Simulation summary

When Nd2MnIr4As3 (space group P-4m2) is calculated with HSE06, the atomic volume is 18.0 Å³ per atom.

When C5H12Cl2N4OZn (space group P-1) is calculated with LDA, the hole effective mass (harmonic mean over directions) is 3.575 mₑ.

When Zr2IrRu3 (space group R-3m) (-0.75% biaxial strain in the (0001) plane) is calculated with r2SCAN (remark: doubtful: the average over energy may be far from the value at the Fermi level itself, and can even change the other way), the density of states N(E) averaged over approximately EF ± 0.2 eV is 1.040 states/eV per atom.

When MnFe5CoGe (space group P2/m) (+3% biaxial strain in the (100) plane, other dimensions held) is calculated with PBEsol, the computed E_gap is 0.00 eV.

When ScIrCoGe (space group F-43m) (at 10 GPa) is calculated with PBEsol, the atomic volume is 13.3 Å³ per atom.

We ran LDA on C18H12As4 (space group P-1) (remark: doubtful: it includes the strain energy of another functional's geometry) and found that its E_form is 0.29 eV atom⁻¹.

When Hf4ZnGaN2 (space group P-6m2) (+2% uniaxial strain along [11-20]) is calculated with r2SCAN, the average Poisson strain is -0.509 %.

We ran HSE06@PBE on a sheet of BiOI (+1.5% biaxial strain in its plane) and found that its computed E_gap is 2.18 eV.

When Cu4Sb4Se3STe4 (space group Pm) (-1% biaxial strain in the (001) plane) is calculated with r2SCAN+D3(BJ), the longest Te–X distance (X = first-shell neighbor) is 2.620 Å and the perpendicular strain ε⊥ along the (001) normal is 0.862 %.

We ran mBJ on Cu2CdGeS2Se2 (space group C2) and found that its computed E_gap is 0.82 eV.

When PbGe3O8 (space group C2/m) (-1.6% uniaxial strain along [010]) is calculated with r2SCAN, the cell length a is 9.043 Å, the b-axis lattice constant is 5.950 Å, the length of lattice vector c is 4.622 Å, the density ρ is 7.387 g/cm^3, the ⟨dNN⟩ is 1.902 Å and the d_min(Pb–first shell) is 2.101 Å.

When SiO2 (space group P6322) (-0.8% uniaxial strain along [11-20]) is calculated with HSE06, the computed E_gap is 7.33 eV. Experiment gives unstrained SiO2 (phase not stated) a band gap of 9.2 eV.

When Ti2WAl2 (space group C2/m) is calculated with EAM (force field) (remark: doubtful: it relaxed to a cell whose proportions differ from the given one's by over 8%), the VRH shear modulus G is 32.83 GPa, the Hill Young's modulus EH is 87.59 GPa, the Voigt-Reuss-Hill Poisson ratio ν_VRH is 0.334, the longitudinal acoustic velocity (polycrystalline average) is 4.587 km s⁻¹, the shear sound speed (polycrystalline) is 2.289 km s⁻¹ and the Debye temperature from elastic constants is 293.5 K.

We ran r2SCAN on LaYAg3Zn (space group Cm) (+2% biaxial strain in the (100) plane, other dimensions held) and found that its ⟨dNN⟩ is 2.864 Å, its d_min(Zn–first shell) is 2.673 Å and its longest Zn–X distance (X = first-shell neighbor) is 2.902 Å.

When CuGa2Te4 (space group Ama2) is calculated with MACE-MPA-0 (machine-learned potential), the E_form is -0.28 eV atom⁻¹.

When Fe8Pt6CoPd (space group P-1) (at 5 GPa) is calculated with PBEsol, the atomic volume is 12.8 Å³ per atom.

We ran optPBE-vdW on UCu2 (space group Cmcm) (remark: doubtful: the cell isn't fully relaxed) and found that its magnetic moment is 0.00 μB/atom.

We ran PET-OMAD-S (machine-learned potential) on ScTi3Bi2P2 (space group P-6m2) (P3m1 order with 28% unlike pairs) and found that its Debye temperature from elastic constants is 318.8 K.

When Sr2RuPt3Si4 (space group P-4m2) is calculated with PET-OMat-S (machine-learned potential), the VRH shear modulus G is 52.42 GPa, the Hill Young's modulus EH is 136.5 GPa, the C11 is 183.8 GPa, the C12 is 86.04 GPa, the C13 is 86.59 GPa and the C33 is 152.9 GPa.

We ran r2SCAN on Ti2Cu3 (space group P4/nmm) (+2.25% shear strain between [100] and [001]) and found that its magnetic moment is 0.08 μB/atom.

When BaAg2SnSe3Te (space group P1) (-2% biaxial strain in the (001) plane) is calculated with SevenNet-0 (machine-learned potential), the ΔE vs. the undeformed cell is 2.390 meV/atom and the avg. in-plane stress (+ = tension) is -0.637 GPa.

We ran HSE06 on FeBi3O7 (space group C2221) (remark: not the ground state) and found that its magnetic moment is 0.27 μB/atom.

When SrMg5P4 (space group P-3m1) (+1.5% shear strain between [11-20] and [0001]) is calculated with HSE06, the computed min. direct gap is 2.650 eV, the ΔE vs. the undeformed cell is 0.550 meV/atom and the shear stress component is 0.553 GPa.

When Ta8Co3NiAl12 (space group R-3m) (at 2.5 GPa) is calculated with r2SCAN, the cell length a is 10.09 Å, the length of lattice vector c is 11.73 Å, the density ρ is 9.669 g/cm^3, the ⟨dNN⟩ is 2.577 Å, the d_min(Al–first shell) is 2.429 Å and the longest Al–X distance (X = first-shell neighbor) is 2.912 Å.

We ran LDA+SOC on B19 TiAu (space group Pmma) and found that its density of states N(E) averaged over approximately EF ± 0.2 eV is 1.129 states/eV per atom, its maximum spin magnetic moment on a single atom is 0.348 Bohr magnetons and its maximum magnitude of the site-projected orbital moment is 0.004 Bohr magnetons. In the lab, TiAu (Pmma) shows an ordered moment of 0.15 μB (orthorhombic Pmma, for Ti, neutron diffraction).

When K3SbBr6 (space group Fm-3m) is calculated with WC, the E_form is -1.54 eV atom⁻¹.

When MnCo2Ni (space group P4/mmm) is calculated with r2SCAN (remark: doubtful: it relaxed to a cell whose proportions differ from the given one's by over 8%), the atomic volume is 11.5 Å³ per atom.

We ran r2SCAN on LuInS3 (space group Cmc21) (remark: doubtful: it includes the strain energy of another functional's geometry) and found that its E_form is -1.52 eV atom⁻¹.

When CaSnS2 (space group Imma) is calculated with LDA (remark: doubtful: it includes the strain energy of another functional's geometry), the ΔE relative to the P4/mmm configuration is 26.41 meV/atom.

We ran MACE-MPA-0 (machine-learned potential) on Tl4MnSnF12 (space group R-3m) (-1% biaxial strain in the (0001) plane) and found that its atomic volume is 19.7 Å³ per atom.

We ran GFN1-xTB (tight binding) on Ga3AlPAs3 (space group Pmm2) (+3% uniaxial strain along [100]) and found that its atomic volume is 23.4 Å³ per atom.

When Pb2SnHf3O9 (space group Cmmm) is calculated with LDA (remark: doubtful), the effective mass of electrons is 0.26 mₑ.